First-principles data

PO2 in Cm, monoclinic / r2SCAN+rVV10 / bulk elastic modulus 50 GPa
KLaTiO4 in P4/nmm, tetragonal / PBE / enthalpy of formation -2.98 eV per atom
Zr2NiAs in P21/m, monoclinic / r2SCAN / enthalpy of formation -0.93 eV per atom
ThAu2 in P6/mmm / r2SCAN+rVV10 / mean atomic volume 22.3 A^3/atom; vs measured: volume 22.25 Å³/atom (diffraction)
KCdCl3 in C2/c, monoclinic, no spin / r2SCAN+U / enthalpy of formation -1.70 eV per atom; vs measured: KCdCl3 (Pnma): formation enthalpy -844.7 kJ/mol (298 K, quoted from Glushko's handbook)
AlSeI in Pmn21, orthorhombic / r2SCAN / net spin moment 0.00 μ_B/atom
Mn(NH3)S in P21/m, monoclinic / r2SCAN / enthalpy of formation -0.61 eV per atom
Ba3SiO5 in I4/mcm / DD-r2SCANH with spin-orbit coupling / difference between the lowest direct and fundamental band gaps (E_dir − Eg) in DD-r2SCANH 0.03 eV